Simulation summary

Hg3Zn5S5Se3 [P3m1] was studied in PET-OMAD-S (machine-learned potential) (remark: without LO-TO splitting), where its maximum zone-center phonon frequency (no LO-TO splitting) equals 321 cm-1.

Within r²SCAN, Mo3Ni2 [C2/m] (on the lattice of Fe3Ni2) is found to have a minimum optical phonon frequency ω$_{min}$ at the Γ point (imaginary modes negative) of 133.3 cm-1.

Within LDA+U, SrV2PdSe8 [P-3] (remark: without LO-TO splitting) is found to have a maximum zone-center phonon frequency (no LO-TO splitting) of 390 cm-1.

orthorhombic CdHg$_{2}$S$_{6}$Zn$_{3}$ [Pmm2] was studied in GGA-PBEsol, where its orientationally averaged effective hole mass (harmonic average) equals 0.229 m₀, its Voigt–Reuss–Hill shear modulus equals 23.35 GPa, its polycrystalline Young's modulus (Hill) equals 62.95 GPa, its Poisson's ratio (Voigt–Reuss–Hill average) equals 0.348 and its longitudinal wave velocity of the polycrystalline aggregate equals 4.201 km/s.

Within r²SCAN, AlPSSe3 [P1] is found to have an E$_{f}$ of -0.53 eV/atom.

tetragonal AsLuNbO$_{8}$Y [I$\bar{4}$m2] was studied in GGA-PBEsol, where its E$_{f}$ equals -2.76 eV/atom.

hexagonal Cu$_{5}$Si [P$\bar{6}$2m] was studied in HSE, where its atomic volume equals 12.0 Å³/atom.

rhombohedral Cd$_{2}$Hg$_{2}$S$_{5}$Zn [R3m] was studied in PET-OMAD-S (machine-learned potential), where its elastic tensor component C$_{44}$ equals 15.07 GPa, its Poisson's ratio (Voigt–Reuss–Hill average) equals 0.370, its longitudinal wave velocity of the polycrystalline aggregate equals 3.773 km/s, its polycrystalline transverse sound velocity equals 1.712 km/s and its Debye temperature Θ$_{D}$ from the average sound velocity equals 199.8 K.

Within GGA-PBEsol, cubic In$_{5}$Sr [F$\bar{4}$3m] is found to have a minimum optical phonon frequency ω$_{min}$ at the Γ point (imaginary modes negative) of 33.93 cm-1.

GaAl3N4 [P-4m2] (-3.6% biaxial strain in the (001) plane) was studied in HSE, where its theoretical E$_{gap}$ equals 4.25 eV. As measured, Al0.75Ga0.25N (alloy, wurtzite, P63mc) has a band gap of 5.25 eV (film, 300 K, deep-UV photoluminescence).

tetragonal FeInRh$_{2}$ [P4/mmm] (uniaxial strain ∥ [100]: -4.5%) was studied in r²SCAN, where its magnetization M equals 1.15 μB/atom.

tetragonal CrNNb [P4/nmm] (uniaxial strain ∥ [001]: +2%) was studied in GGA-PBEsol, where its minimum optical phonon frequency ω$_{min}$ at the Γ point (imaginary modes negative) equals 136.9 cm-1.

Within MACE-MPA-0 (machine-learned potential), Hf2W2CN2 [Imm2] is found to have a bulk modulus B of 271 GPa.

rhombohedral ordered Ga$_{0.5}$Al$_{0.5}$N [R$\bar{3}$m] (strained +4.5% in shear between [0001] and [1$\bar{1}$00]) was studied in DD-r2SCANH, where its theoretical E$_{gap}$ equals 3.88 eV.

Within HSE, rhombohedral ordered ZnS$_{0.6}$Te$_{0.4}$ [R3m] is found to have a theoretical E$_{g}$^dir of 1.186 eV.

orthorhombic Ir$_{5}$Ru [Cmmm] (+3% equibiaxial strain in (001), other strain components zero) was studied in r²SCAN (remark: without LO-TO splitting), where its maximum zone-center phonon frequency (no LO-TO splitting) equals 186 cm-1.